Calculated properties

* HfWO4 (P21): TPSS (remark: doubtful: it includes the strain energy of another functional's geometry) formation energy -2.55 eV atom⁻¹
* Sn₂K₂Se₅ (C2/c, No. 15), (010) plane strained biaxially by +2%: GGA-PBEsol harmonic average of the effective mass of holes over crystal directions 0.958 m0, strain energy 3.024 meV per atom, mean in-plane stress (negative in compression) 0.816 GPa
* ZnNiLi₄Si₂ (P-3m1, No. 164): GGA-PBE total magnetic moment per atom 0.00 μB per atom
* WNbSi₄ (Amm2, No. 38), (010) plane strained biaxially by +2.25%: PET-OMat-S (machine-learned potential) strain energy 12.57 meV per atom, mean in-plane stress (negative in compression) 6.011 GPa
* Li2Si2O5 (Ccc2), +3% biaxial strain in the (001) plane: rigid-ion Morse (force field) average volume per atom 12.1 Å3/atom; vs experimental value: unstrained Li2Si2O5 (Ccc2): volume 11.23 Å³/atom (293 K, diffraction)
* ordered Cd₀.₅Zn₀.₅S (P3m1, No. 156), -0.75% uniaxial strain parallel to [1-100]: GLLB-SC CBM effective mass 0.18 m0
* NiCoFe₆ (Amm2, No. 38): GGA-PBEsol average volume per atom 11.0 Å3/atom
* Al₂Ti₅C₃ MAX phase: LDA computed Eg 0.00 eV
* ordered Ga₀.₅Al₀.₅As (P-4m2, No. 115), cell parameters taken from GaAlP₂: GW (G₀W₀@PBE) computed Eg 1.76 eV
* Ni₃Pt₂RuSi₆ (P4mm, No. 99): SevenNet-l3i5 (machine-learned potential) (remark: doubtful: it relaxed to a cell whose proportions differ from the given one's by over 8%) average volume per atom 13.2 Å3/atom
* FeSi-type ruthenium monosilicide, (001) plane strained biaxially by -1.5%: r²SCAN (remark: without LO-TO splitting) top zone-centre optical mode 456 cm-1
* PdAu2Sn2Sb (P-4m2): r2SCAN+rVV10 (remark: doubtful: it includes the strain energy of another functional's geometry) formation energy -0.02 eV atom⁻¹
* Sn₂WTaS₈ (Pmm2, No. 25): PBE+D3(BJ) formation energy -0.51 eV atom⁻¹
* ordered Ba₀.₅Sr₀.₅O (R-3m, No. 166), (0001) plane strained biaxially by -4.5%: WC average volume per atom 17.6 Å3/atom
* AlBaGe (P-6m2, No. 187): PET-MAD-S 1.6 (machine-learned potential) formation energy -0.59 eV atom⁻¹
* MoTiTa₂S₈ (Pmm2, No. 25): r2SCAN+D3(BJ) average volume per atom 19.0 Å3/atom
* NiPt₂Co (P3m1, No. 156): PET-OMat-S (machine-learned potential) lowest zone-center optical phonon frequency (negative if imaginary) 44.44 cm-1
* MoSSe (P-6m2), -0.5% uniaxial strain along [11-20]: PBE+D3(BJ) (remark: doubtful) CBM effective mass 0.66 m0
* willemite-II trisilicon tetranitride (I-43d, No. 220), under biaxial strain of -4.5% in the (110) plane, other dimensions fixed: HSE06@PBE computed Eg 5.35 eV; vs experimental value: unstrained Si3N4 (amorphous): band gap 5.0 eV (stoichiometric)
* Mo₂NbS₃Se₃, 2D slab, biaxial in-plane strain ε = +1%: GGA-PBE average nearest-neighbour interatomic distance 2.468 Å, thickness d from the bottommost to the topmost atom 3.468 Å, shortest center-to-vertex distance in the S coordination polyhedron 2.403 Å, longest S bond length in the first coordination shell 2.475 Å
* SnSSe (P-3m1, No. 164), (0001) plane strained biaxially by +0.5%: PBE+D3(BJ) CBM effective mass 0.32 m0
* ordered Ba₀.₅Ca₀.₅TiO₃ (P4/mmm, No. 123): GGA-PBEsol formation energy -3.21 eV atom⁻¹
* PtRuRe₂Si₂ (Pmn2₁, No. 31), (010) plane strained biaxially by +0.8%: GGA-PBEsol longest Re bond length in the first coordination shell 2.579 Å
* InGaSe2, sheet, +2% uniaxial strain along a shortest lattice vector: HSE06@PBE computed minimum direct band gap 2.380 eV